Calculated properties

According to LDA, Hf1 Zr1 (space group P-6m2, no. 187) (+2% (0001) biaxial strain, out-of-plane dimension fixed) has a computed E<sub>gap</sub> of 0.0 eV.
According to HSE06@PBE, Na<sub>2</sub>SO<sub>4</sub>-V (under biaxial strain of +1.5% in the (001) plane) has a computed E<sub>gap</sub> of 7.0 eV.
At the MACE-MPA-0 (machine-learned potential) level, Mg2 S1 Se1 (space group P3m1, no. 156) shows a Hill-averaged shear modulus G<sub>H</sub> of 16.84 GPa, a modulus of elasticity (Hill average) of 45.32 GPa, an elastic stiffness constant C<sub>11</sub> of 74.78 GPa, an elastic stiffness constant C<sub>12</sub> of 45.15 GPa, an elastic stiffness constant C<sub>13</sub> of 33.52 GPa and an elastic stiffness constant C<sub>33</sub> of 68.62 GPa.
At the GGA-PBE level, Ba1 Ca1 O6 Ti2 (space group P4/mmm, no. 123) shows a m<sub>e</sub>* of 0.59 m_e.
According to WC, Ca1 F4 Pb1 (space group R-3m, no. 166) has a bulk elastic modulus of 86 GPa.
At the GGA-PBE level, Ge1 O4 Si1 (space group I-4, no. 82) (under biaxial strain of +2.4% in the (110) plane) shows a m<sub>e</sub>* of 2.14 m_e.
According to WC, Ga1 Mn3 (space group Pm-3n, no. 223) (remark: not the ground state; doubtful: it includes the strain energy of another functional's geometry) has an E<sub>form</sub> of 0.0 eV/atom.
In the lab, Se (P21/c) shows a volume of 28.47 Å³/atom (173 K, diffraction). According to PET-MAD-S 1.6 (machine-learned potential), Se (space group C2/m, no. 12) has a cell volume per atom of 23 Å3/atom.